First-principles data

DFT (r2SCAN) predicts that the (11-20) surface of In2PSb (space group R3m) (8.8 Å film) has an ionization potential of 5.1 eV.
DFT-LDA predicts that the (100) surface plane of orthorhombic MgAlB4 (space group Immm) (t_film = 4.6 Å) has an electronic density of states near the Fermi level (within about 0.2 eV) of 0.357 states/eV per atom.
optB88-vdW predicts that tetragonal Ca3Hf3Sn2C2 (space group P-4m2) (remark: doubtful: it includes the strain energy of another functional's geometry) has a ΔE_f of -0.4 eV atom⁻¹.
PBE+D3(BJ) predicts that a neutral Te-on-Pt antisite defect in rhombohedral PtNiTe2 (space group R3m) (28-site supercell, all Δμ = 0 relative to the elemental phases) has a formation energy E_f of 1.0 eV.
r²SCAN0 predicts that orthorhombic ordered Ba0.5Sr0.5Zr0.5Ti0.5O3 (space group Pmmm) has a theoretical band gap of 4.9 eV.
SevenNet-l3i5 (machine-learned potential) gives a neutral vacant C site in antiperovskite Ti3AlC (40-site supercell, all Δμ = 0 relative to the elemental phases) a formation energy E_f of 1.9 eV.
HSE06@PBE gives the (110) surface of HfZrO4 (space group I41/a) (3.6 Å film) a theoretical E_g^dir of 5.671 eV.
PET-OMAD-S (machine-learned potential) gives TiTaC2 (space group R-3m) a ΔE_f of -0.9 eV atom⁻¹.
RPBE gives a 2D sheet of HfSTe (remark: doubtful) a WF of 4.5 eV.
DFT (PBEsol) predicts that the (001) surface plane of orthorhombic CrB (chromium monoboride) (space group Cmcm) (t_film = 5.8 Å) (remark: doubtful) has a WF of 4.7 eV. Measurements on CrB (Cmcm) find a work function of 3.02 eV (extrapolated to 0 K from linear high-temperature dependence).
DFT (PBEsol) gives cubic ordered Li2Zn0.5Cd0.5Cl4 (space group F-43m) a K_0 of 35 GPa.
DFT-LDA gives Ge-site Pb in tetragonal CaPd2Ge2 (space group I4/mmm) (1 out of 10) (remark: doubtful: it includes the strain energy of another functional's geometry) a substitutional energy of 1.0 eV.
PBE+D3 predicts that the (0001) surface of akimotoite (MgSiO3) (space group R-3) (9.2 Å film) has a conduction band minimum below the vacuum level of 1.1 eV.
HSEsol gives a 2D sheet of WS2 (tungsten disulfide) an ionization potential of 6.2 eV.
DFT (r2SCAN) predicts that Ge substituting for P in Na4HgP2 (space group R-3m) (1 in 8) has a total magnetization of the cell of 1 Bohr magnetons and a largest on-site spin moment of 0.191 Bohr magnetons.
PET-OMat-S+D3(BJ) (machine-learned potential) predicts that a neutral vacant Hg site in monoclinic AgHgAsS3 (space group Cc) (36-site supercell, all Δμ = 0 relative to the elemental phases) has a formation energy E_f of 1.5 eV.
DFT (r2SCAN) gives the (001) surface plane of monoclinic ordered PdSi0.5Ge0.5 (space group P21) (t_film = 5.4 Å) (remark: doubtful) an electronic density of states near the Fermi level (within about 0.2 eV) of 0.219 states/eV per atom.
DFT (PBEsol) predicts that a (10-10) film of AuCdSn2 (about 12 Å thick (on the ordered crystal's own axes), with Sb for the outermost Sn) has a WF of 4.5 eV.
r²SCAN+D3(BJ) gives a 2D sheet of monoclinic ordered H2Cd0.5Zn0.5O2 (space group P2/m) (2 ML) a conduction band minimum below the vacuum level of 1.5 eV.
DFT (PBE) gives the (110) surface of WGeSi (space group I4mm) (4.6 Å film) an avg. NN distance r_NN of 2.540 Å, a vertical distance between the film's topmost and bottommost nuclei of 3.044 Å and a shortest interatomic distance of 2.485 Å.
HSEsol predicts that a 2D sheet of WSSe (remark: doubtful) has an ionization potential of 5.6 eV.
PW91 predicts that a neutral Zn-on-Sn antisite defect in rhombohedral ZnSnO3 (zinc metastannate) (space group R32) (40-site supercell, all Δμ = 0 relative to the elemental phases) (remark: doubtful: it includes the strain energy of another functional's geometry) has a formation energy E_f of 3.0 eV.
DFT (PBEsol) gives LiInTe2 (space group I4/mcm) a hole effective mass (harmonic mean over directions) of 0.412 m_e and a max. Γ phonon freq. (computed cell) of 192.4 cm⁻¹.
HSEsol predicts that a 2D sheet of orthorhombic ordered Sn0.5Ge0.5Se (space group Pmc21) (2 ML) has a theoretical band gap of 1.3 eV.
DFT (PBEsol) predicts that ZnTe (zinc telluride) has a ΔE_f of -0.4 eV atom⁻¹. Measurements on ZnTe (F-43m) find a formation enthalpy of -120 kJ/mol (zincblende (B3), 298 K).
PBE+D3(BJ) predicts that trigonal ordered SnSSe0.5Te0.5 (space group P3m1) (biaxially strained by -0.75% in the ordered crystal's own (0001) plane) has an electronic density of states near the Fermi level (within about 0.4 eV) of 0.272 states/eV per atom.
DFT (PBEsol) predicts that monoclinic CoPd (space group C2/m) has a volume of 13 A^3/atom.
DFT (PBEsol) predicts that the (11-20) surface plane of trigonal CuInSSe (space group P3m1) (t_film = 8.0 Å) has a conduction band minimum below the vacuum level of 4.6 eV.
PBE+D3(BJ) predicts that calcite-type cadmium carbonate has a volume of 12 A^3/atom. In the lab, it shows a volume of 11.39 Å³/atom (diffraction).
TPSS predicts that a 2D sheet of Ga3TeSe2 has an ionization potential of 5.5 eV.
MACE-MPA-0+D3(BJ) (machine-learned potential) predicts that monoclinic ordered Sb2Se0.5Te2.5 (space group P2/m) has a Hill-averaged shear modulus G_H of 17.59 GPa, a VRH Young's modulus of 45.31 GPa and a Hill-averaged Poisson ratio of 0.288.
rev-vdW-DF2 gives Ge2Bi3SbTe8 (space group Pm) a theoretical band gap of 0.4 eV.